First-principles data

At the DFT-PBE level, InGaAl2N4 (space group P3m1) shows a lattice constant a of 3.254 Å, a lattice constant c of 10.64 Å, a density of 5.010 g/cm³, a mean distance to the nearest neighbour of 1.946 Å and a shortest distance between two atoms of 1.880 Å. At the DFT-PBEsol level, NbCu₂ (space group Fd3̄m) shows a lattice constant a of 6.838 Å. At the DFT (LDA) level, high-temperature LaIr₂Si₂ (remark: doubtful: it includes the strain energy of another functional's geometry) shows a formation energy of -1.02 eV per atom. At the DFT-PBEsol level, SnPbGe₂(1 0 0) (space group Pmn2₁) (8.8 Å thick layer) shows a surface energy of 0.68 J/m². At the DFT-PBEsol level, the (1 1 0) face of Ba₂YTaO₆ (barium yttrium tantalate) (space group Fm3̄m) (8.9 Å thick layer) shows a surface energy of 1.39 J/m². According to PET-MAD-S 1.6 (machine-learned potential), W₅Mo(0 1 0) (space group Cmmm) (4.5 Å thick layer) has a surface energy of 3.36 J/m². At the DFT-PBEsol level, a freestanding sheet of H₂FeO₂ (remark: doubtful: the moment doesn't fit the electron count, so bands are partly filled on this k-mesh) shows a largest spin moment on one atom of 3.610 μB. According to DFT-PBEsol, Ga₃AsN₂ (space group I4̄m2) has a density of 5.936 g/cm³, a mean distance to the nearest neighbour of 2.067 Å, a lattice constant a of 3.463 Å, a lattice constant c of 14.56 Å, a mean distance from N to its 4 nearest neighbours of 2.011 Å and a mean distance from As to its 4 nearest neighbours of 2.353 Å. According to DFT-r2SCAN, C54-titanium disilicide(0 0 1) (10.6 Å thick layer) has a work function of 3.68 eV. Measurements on TiSi2 (Fddd) find a work function of 3.95 eV. At the rev-vdW-DF2 level, Ni₂SbPS₆ (space group P31m) (remark: doubtful: the moment doesn't fit the electron count, so bands are partly filled on this k-mesh) shows a largest spin moment on one atom of 0.552 μB. According to PW91, ordered Sn₀.₅Ge₀.₂₅Si₀.₂₅(112̄0) (space group R3m) (H-terminated 6.4 Å slab) has an electron affinity of 3.70 eV. At the MACE-MPA-0 (machine-learned potential) level, W2GeSi3 (space group P4mm) shows a lowest optical phonon at the zone centre (negative if imaginary) of 110.3 cm⁻¹. At the DFT-PBEsol level, a neutral Zr vacancy (site 1 of 2) in Zr4TiC5 (space group C2/m) (30-atom cell) shows a density of states within about 0.4 eV of the Fermi level of 0.301 states/eV per atom. According to DFT (LDA), CoAuSi₄ (space group R3̄m) (remark: doubtful: it includes the strain energy of another functional's geometry) has a formation energy of -0.22 eV per atom. At the DFT-PBEsol level, LaNiBN (space group P4/nmm) (remark: doubtful: it includes the strain energy of another functional's geometry) shows a formation energy of -1.12 eV per atom. At the DFT-PBEsol level, Zn substituting for Al (next to 2 N) in In2Al2N3P (space group Pmm2) (1 in 8) shows a lattice constant a of 3.379 Å, a lattice constant b of 3.516 Å, a lattice constant c of 9.988 Å, a mean distance from the doped site to its 2 nearest neighbours of 2.075 Å and a change in volume per atom of -0.096 %. According to DFT-PBEsol, a sheet of Mn2NiPtCl8 (remark: not the ground state) has an ionization energy of 5.84 eV. At the DFT-r2SCAN level, a neutral nickel-on-cobalt antisite defect in CoNi₃ (space group Cmmm) (32 atoms per supercell) shows a mean outward shift of the defect site's first shell of neighbours of 0.003 Å and a largest shift of a host atom of 0.014 Å. At the DFT (LDA) level, Hf3TiO8 (space group I-42m) shows a volume of 10.4 Å³ per atom. According to DFT-PBE, a freestanding sheet of TiS₃ (titanium trisulphide) has a highest zone-centre vibration of the computed cell of 544.6 cm⁻¹. According to DFT-PBEsol, M'-type yttrium orthotantalate(0 1 0) (16.6 Å thick layer) has a theoretical smallest direct gap of 4.211 eV. When bulk YTaO4 (C2/c) is measured, the band gap is 5.0 eV (transmittance). At the DFT-PBE level, HfZr₃Au₆In₆ (space group Fmm2) shows a density of states within about 0.4 eV of the Fermi level of 0.639 states/eV per atom. At the DFT-PBEsol level, the (100) surface of SrPd2Ge2 (space group I4/mmm) (6.5 Å film) shows a mean distance to the nearest neighbour of 2.604 Å, a distance between the film's outermost nuclei of 4.497 Å and a shortest distance between two atoms of 2.413 Å. At the optB88-vdW level, a freestanding sheet of 3R-tungsten(IV) sulfide (space group R3m) (4-layer slab) (remark: doubtful) shows an electron affinity of 4.11 eV.